Calculated properties

compound, symmetry, system, method, remark, result, expt.
Zn2SrSb2, P-3m1, -1.2% uniaxial deformation along [1-100], r²SCAN, doubtful: the gap is so narrow that the bands may be crossed or inverted, calculated lowest direct bandgap 0.124 eV, "unstrained Zn2SrSb2 (P-3m1): band gap 0.27 eV (polycrystal, thermal gap from the Seebeck maximum)"
Cs2TeO2F4, I4/mmm, at 1 GPa, HSE, -, calculated lowest direct bandgap 5.335 eV, -
CuSr2LiO4, P4/mmm, -, PBEsol0, -, calculated lowest direct bandgap 3.289 eV, -
Ti2ZrBa3O9, Amm2, at 6 GPa, GW (G0W0 from r2SCAN), -, calculated lowest direct bandgap 3.730 eV, -
TaSr2NO3, Immm, at 6 GPa, HSE, -, calculated lowest direct bandgap 1.724 eV; directional harmonic mean hole mass ⟨1/mh*⟩⁻¹ 0.365 m₀, -
Ga2In2BAs5, Cm, +2% uniaxial deformation along [100], M05, -, calculated lowest direct bandgap 1.421 eV, -
C5H4N2O3Se2, P-1, at 2 GPa, evGW0@PBEsol, -, calculated lowest direct bandgap 4.181 eV, -
TiCu2Rb2S4, P42/mcm, ε_biax = -0.5% in the (001) plane, GGA-PBEsol, -, calculated lowest direct bandgap 1.808 eV, -